Computed values

## monoclinic ZnTl2Br8 (C2/m)
r2SCAN+rVV10 results
average volume per atom: 32.1 Å3/atom

## hexagonal CdSrOSe (P6_3mc)
DFT (r2SCAN) results
average volume per atom: 23.1 Å3/atom

## LiV3Cl8 (R-3m)
r2SCAN+U+rVV10 results
average volume per atom: 21.4 Å3/atom

## TiIr3Ga2 (P4/mmm)
DFT (r2SCAN) results
average volume per atom: 14.2 Å3/atom

## NaLiGd2F8 (Cmcm)
DFT (r2SCAN) results
average volume per atom: 13.2 Å3/atom

## hexagonal ordered Mn5Ge1.5Si1.5 (P-62m)
DFT (r2SCAN) results
average volume per atom: 13.3 Å3/atom

## rhombohedral Li4NBr (R-3m)
DFT (r2SCAN) results
average volume per atom: 13.6 Å3/atom

## tetragonal Ga5AgRu4 (P4/mmm)
DFT (r2SCAN) results
average volume per atom: 14.1 Å3/atom

## triclinic C10H9Cl2N3Zn (P-1)
r2SCAN+rVV10 results
average volume per atom: 10.9 Å3/atom

## BaMg30NiO32 (P4/mmm)
r2SCAN+U results
average volume per atom: 9.7 Å3/atom

## hexagonal TiZrCSb (P-6m2)
DFT (r2SCAN) results
average volume per atom: 16.4 Å3/atom

## tetragonal ordered In2.5Ga0.5S4 (I-4)
DFT (r2SCAN) results
average volume per atom: 23.4 Å3/atom

## PdAgZnIn (F-43m)
DFT (r2SCAN) results
average volume per atom: 16.6 Å3/atom

## monoclinic NbCuO3 (P2_1/c)
DFT (r2SCAN) results
average volume per atom: 11.1 Å3/atom
expt.: NbCuO3 (C2/m): volume 13.54 Å³/atom (diffraction)

## V3W (P4/mmm)
DFT (r2SCAN) results
average volume per atom: 14.0 Å3/atom

## monoclinic C9H12N2O5 (C2)
r2SCAN+rVV10 results
average volume per atom: 8.5 Å3/atom